{"formula": "CoNi", "sg": "Pm-3m", "xc": "LDA", "remark": "doubtful: it includes the strain energy of another functional's geometry", "formation energy [eV per atom]": 0.19}
{"formula": "Li₄NCl", "sg": "P-6m2", "xc": "rev-vdW-DF2", "density [g/cm³]": 1.693, "mean distance to the nearest neighbour [Å]": 2.110, "lattice constant a [Å]": 3.636, "lattice constant c [Å]": 6.614, "mean distance from the Li site to its first shell of neighbours [Å]": 2.255}
{"formula": "ordered In₀.₅Ga₀.₅AlSe₃", "sg": "Cm", "case": "+2.4% biaxial strain in (001), no Poisson relaxation", "xc": "HSE06@PBE", "calculated smallest direct gap [eV]": 1.977}
{"formula": "Zr₃SiO₈", "sg": "P-4m2", "xc": "SevenNet-0+D3(BJ) (machine-learned potential)", "volume [Å³ per atom]": 10.8}
{"formula": "nickel monosilicide", "sg": "P6₃/mmc", "xc": "PET-OMat-S (machine-learned potential)", "volume [Å³ per atom]": 15.3, "experiment": "NiSi (Pnma): volume = 12.15 Å³/atom (diffraction)"}
{"formula": "Bi₂RuAlO₆", "sg": "Pmm2", "case": "in the unit cell of Bi₂RuFeO₆", "xc": "r2SCAN", "density of states within about 0.2 eV of the Fermi level [states/eV per atom]": 0.321, "spin polarisation near the Fermi level [%]": -66.79, "largest spin moment on one atom [μB]": 0.293}
{"formula": "CsFeS₂", "sg": "Immm", "case": "uniaxially strained by +1% along [010]", "xc": "r2SCAN", "lattice constant a [Å]": 5.459, "lattice constant b [Å]": 7.271, "lattice constant c [Å]": 12.03, "density [g/cm³]": 3.518, "mean distance to the nearest neighbour [Å]": 2.549, "shortest distance from S to its first shell of neighbours [Å]": 2.229, "experiment": "CsFeS2 (Immm): a = 5.42, b = 7.13, c = 11.92 Å (diffraction, on the paper's own axes); unstrained CsFeS2 (Immm): density = 3.64 g/cm³ (X-ray density, X-ray diffraction)"}
{"formula": "Pb₂FeCoO₆", "sg": "Fm-3m", "case": "pressure: 4 GPa", "xc": "vdW-DF-cx", "density of states within about 0.2 eV of the Fermi level [states/eV per atom]": 0.590, "spin polarisation near the Fermi level [%]": -9.48, "largest spin moment on one atom [μB]": 2.523}
{"formula": "MgP2H8", "sg": "P-3m1", "xc": "rev-vdW-DF2", "volume [Å³ per atom]": 10.1}
{"formula": "ordered Mg₀.₅Zn₀.₅O", "sg": "C2/m", "case": "uniaxially strained by +3% along [010]", "xc": "r2SCAN+D3(BJ)-ATM", "volume [Å³ per atom]": 9.6}
{"formula": "tungsten triselenide", "sg": "P-42₁m", "xc": "PBE", "mean electron effective mass [electron masses]": 2.53}
{"formula": "germanium carbide", "sg": "P6₃/mmc", "case": "pressure: 2 GPa", "xc": "rev-vdW-DF2", "remark": "without LO-TO splitting", "highest zone-center phonon frequency [cm⁻¹]": 855}